crystal	space group	functional	remark	formation energy [eV atom⁻¹]	lab value
LaTaO4	I41/a	rSCAN	doubtful: it includes the strain energy of another functional's geometry	-3.56	-
ordered W$_{0.5}$Mo$_{0.5}$	No. 38	PET-OMat-S (machine-learned potential)	-	-0.01	-
BaSnO3	R-3	LDA	doubtful: it includes the strain energy of another functional's geometry	-2.52	-
ordered MnNi$_5$Al$_{0.5}$Ga$_{1.5}$	No. 38	r²SCAN	doubtful: it includes the strain energy of another functional's geometry	-0.30	-
ordered Sr$_{0.75}$Ca$_{0.25}$O	No. 221	rSCAN	-	-3.04	-
Rb$_2$In$_3$	No. 139	PBEsol+D3(BJ)	doubtful: it includes the strain energy of another functional's geometry	-0.13	-
ordered ScHf$_{0.25}$Zr$_{0.75}$IrCo	No. 215	GGA-PBEsol	-	-0.65	-
Y5Ge6	Cmmm	r²SCAN	-	-0.88	-
CuInS$_2$ (copper indium sulfide)	No. 33	OFR2	doubtful: it includes the strain energy of another functional's geometry	-0.58	CuInS2 (I-42d): formation enthalpy = -222 kJ/mol (give or take 0.034, from 902 to 1,110 K, by Knudsen-cell mass spectrometry)
ordered Hf$_{1.5}$Zr$_{0.5}$BiP	No. 156	r²SCAN	-	-0.97	-
Cu$_2$CdGeS$_3$Te	No. 8	r2SCAN+SOC	doubtful: it includes the strain energy of another functional's geometry	-0.42	-
TaPd	No. 123	WC	-	-0.32	-
InGa2P3	C2	HSE	-	-0.44	-
Pb3GeSn8S8Te2Se2	Cm	GGA-PBEsol	-	-0.39	-
Pt$_3$Ni$_4$Al$_7$	No. 123	r²SCAN	-	-0.81	-
MgHgTe2	C2/c	PBEsol+D3(BJ)	doubtful: it includes the strain energy of another functional's geometry	-0.33	-